DFT results

crystal	space group	system	method	remark	result	lab value
Ta3Cr3N4	P4mm	-	vdW-DF	doubtful: it includes the strain energy of another functional's geometry	formation energy -0.8 eV/atom	-
ordered Cd0.5Zn0.5S	P3m1	-	GGA-PBEsol	-	G_H 22.59 GPa; polycrystalline Young's modulus (Hill) 60.97 GPa; c11 95.27 GPa; c12 51.92 GPa; c13 47.51 GPa	-
B2 YZn	Pm-3m	-	LDA	-	density of electronic states g(E) within roughly 0.2 eV on either side of the Fermi level 1.168 states/eV per atom; average electron speed at the Fermi level 2.840 10⁵ m/s	-
SnSi2O6	C2	-	r²SCAN+rVV10	-	directionally averaged hole effective mass (harmonic mean) 2.863 mₑ	-
AlBP2	P3m1	-	HSE06@PBE	-	theoretical band gap E_g 1.1 eV	-
HfF2I2	Cmmm	-	vdW-DF-C09	-	cell volume per atom 31 A^3/atom	-
ordered Sn0.2Si0.8C	R3m	-	GGA-PBE	-	unit-cell edge length a 3.193 Å; lattice parameter c 39.43 Å; ρ 4.165 g cm⁻³; mean NN distance 1.912 Å; minimum first-shell coordination distance d_min of Si 1.851 Å; maximum distance from Si to its first-shell neighbors 1.946 Å	-
Cr2ZrCN2	I4mm	-3.6% biaxial strain in the (001) plane, other dimensions held	r²SCAN+rVV10	-	net spin moment 0.8 Bohr magnetons per atom	-
Cu2CN2	I4/mmm	-	r²SCAN	without LO-TO splitting	top zone-centre optical mode 1999 cm^-1	-
Bi2Br2ClI3	-	sheet	PET-MAD-S 1.6 (machine-learned potential)	-	formation energy -0.8 eV/atom	-
La7Ni3	P63mc	-	AM05	-	theoretical band gap E_g 0.0 eV	band gap 0 eV (a metal, no gap)
BYNO	Fm-3m	-4.5% [111] uniaxial strain, lateral dimensions fixed	GGA-PBEsol	doubtful	strain-induced change in total energy 24.34 meV atom⁻¹	-
Na2SnMoO6	R-3	-	GGA-PBE	doubtful: it includes the strain energy of another functional's geometry	formation energy -1.8 eV/atom	-
Ag2ZrWS6	R3	-	rev-vdW-DF2	doubtful: it includes the strain energy of another functional's geometry	formation energy -0.7 eV/atom	-
LaBiAl2O6	P4/mmm	-	SevenNet-l3i5 (machine-learned potential)	-	lowest zone-centre optic mode frequency (negative when imaginary) -128.8 cm^-1	-
LiAg3Cl2Br2	P4mm	+2% [100] uniaxial strain, lateral dimensions fixed	GFN1-xTB (tight binding)	-	strain-induced change in total energy 1.737 meV atom⁻¹; applied uniaxial stress (σ > 0 for tension) 1.213 GPa	-
SbVO3F	P21/c	-	PBE+U	-	cell volume per atom 14 A^3/atom	-
NiAs-type VP	P63/mmc	-	GGA-PBEsol	-	ρ 5.279 g cm⁻³; mean NN distance 2.370 Å; unit-cell edge length a 3.085 Å; lattice parameter c 6.254 Å; average distance from the P site to its 6 nearest neighbors 2.370 Å	density 4.7 g/cm³ (NiAs type, 298 K), a = 3.178, c = 6.222 Å (anti-NiAs type, 298 K)
copper chromium disulfide	R3m	+3% biaxial strain parallel to (0001), zero out-of-plane strain	PBEsol+U	-	net spin moment 0.8 Bohr magnetons per atom	-
PdHg2Zn	Pmm2	-	GGA-PBEsol	-	maximum distance from Hg to its first-shell neighbors 3.094 Å	-
bismite (bismuth(III) oxide)	-	-	GGA-PBEsol	-	cell volume per atom 16 A^3/atom	volume 16.51 Å³/atom (diffraction)
t-hafnia	-	-2% (110) biaxial strain	GGA-PBEsol	-	lowest zone-centre optic mode frequency (negative when imaginary) 106.0 cm^-1	-
ordered Ga1.5Al0.5O3	R3	+3% (0001) biaxial strain	GGA-PBE	-	theoretical band gap E_g 2.4 eV	Ga1.5Al0.5O3 (alloy, monoclinic beta, C2/m): band gap 5.15 eV (film, XPS energy loss onset)
Y2InGaO6	P-6m2	on the lattice of Sc2InGaO6	GGA-PBEsol	-	directionally averaged hole effective mass (harmonic mean) 1.224 mₑ	-